Computed values

r²SCAN predicts that CsCdCl3 (cesium cadmium chloride) (P63/mmc, #194) (remark: without LO-TO splitting) has a highest zone-center phonon frequency of 251 cm⁻¹. PBEsol gives SnPb3Ge8 (Cm) a transverse speed of sound in a polycrystal of 1.690 km/s and an elastic Debye temperature of 186.3 K. r²SCAN+D4+SOC predicts that 3R-copper indium oxide (shear strain of +2.4% between the [0001] and [1-100] directions) has a calculated band gap of 0.70 eV. rVV10 gives RhInBr6 (C2, #5) a volume of 29.2 Å³ per atom. PET-OMat-S (machine-learned potential) gives SrNi2Sb2 (P-3m1, #164) a lowest optical phonon at the zone centre (negative if imaginary) of 50.10 cm⁻¹. r²SCAN gives rhombohedral perovskite potassium niobate (uniaxial strain ∥ [1-100]: -0.75%) a static dielectric constant of 123.9. In the lab, unstrained KNbO3 (perovskite, Amm2) shows a static permittivity of 700 (298 K). HISS gives Nb2Mn (I4/mcm) a density of states within about 0.4 eV of the Fermi level of 0.652 states/eV per atom, a spin polarisation near the Fermi level of 18.40 % and a largest spin moment on one atom of 3.690 μB. HSEsol predicts that YIr2Al3 (P6/mmm, #191) has a density of states within about 0.2 eV of the Fermi level of 0.439 states/eV per atom. SCAN+rVV10 predicts that ordered CdS0.5Te0.5 (Pmn21, #31) has a volume of 29.3 Å³ per atom. PBEsol gives Mg2ScTaO6 (R3) (-0.75% biaxial strain in the (0001) plane) a lowest optical phonon at the zone centre (negative if imaginary) of 191.4 cm⁻¹, a mean electronic relative permittivity of 4.350, a long-wavelength refractive index (mean over directions) of 2.086 and a birefringence (extraordinary less ordinary index) of -0.022. MACE-MPA-0 (machine-learned potential) gives Ba2Zn2As2O (I4/mmm) (remark: without LO-TO splitting) a highest zone-center phonon frequency of 288 cm⁻¹. HSE06 gives NaSr2AcTe2Se2 (P2/m) a volume of 33.7 Å³ per atom. HSE06 predicts that SrSiP (P4/nmm, #129) has a density of states within about 0.2 eV of the Fermi level of 0.243 states/eV per atom. PET-OMAD-S (machine-learned potential) predicts that BaRh2Sn (R-3m, #166) (uniaxial strain ∥ [0001]: +0.75%) (remark: without LO-TO splitting) has a highest zone-center phonon frequency of 218 cm⁻¹. PBEsol gives dolomite (CaMgC2O6) (uniaxial strain ∥ [0001]: +0.5%) a calculated band gap of 5.02 eV. OFR2 predicts that V4AlC2P (P-6m2, #187) has a volume of 11.4 Å³ per atom. OFR2 gives RuPb2 (I4/mcm) (at 3 GPa) a density of states within about 0.2 eV of the Fermi level of 0.824 states/eV per atom. N12 gives Y4CS3 (I4/mmm, #139) a density of states within about 0.2 eV of the Fermi level of 0.294 states/eV per atom. PBEsol predicts that HgP2 (Pna21, #33) (remark: without LO-TO splitting) has a highest zone-center phonon frequency of 457 cm⁻¹. r²SCAN gives thortveitite (Sc2Si2O7) (C2/m) (+2.4% biaxial strain in the (001) plane) a lattice constant a of 6.670 Å, a lattice constant b of 8.703 Å, a lattice constant c of 4.592 Å, a density of 3.308 g/cm³, a mean distance to the nearest neighbour of 1.716 Å and a shortest distance from O to its first shell of neighbours of 1.619 Å. Measurements on Sc2Si2O7 (C2/m) find a = 6.503, b = 8.498, c = 4.682 Å (structure refinement, on the paper's own axes). Measurements on unstrained Sc2Si2O7 (C2/m) find a density of 3.39 g/cm³. PBEsol gives Be2Cd2HgTe5 (R3m, #160) (remark: doubtful) a mean lattice thermal conductivity at 300 K of 1.222 W/(m K), a lattice thermal conductivity across the c axis at 300 K of 1.591 W/(m K), a lattice thermal conductivity along the c axis at 300 K of 0.485 W/(m K) and a mean lattice thermal conductivity at 300 K with a single isotope of each element of 1.245 W/(m K). r²SCAN predicts that Cs2AgTlCl4F2 (I4/mmm, #139) has a highest zone-centre vibration of the computed cell of 375.7 cm⁻¹. PBEsol gives Na3TeF (Pm-3m) (+3.6% uniaxial strain along [111]) a volume of 20.7 Å³ per atom. rMS-RPBEl gives antiperovskite Sc3InN (Pm-3m) a volume of 18.1 Å³ per atom. When Sc3InN (Pm-3m) is measured, the volume is 17.60 Å³/atom (diffraction).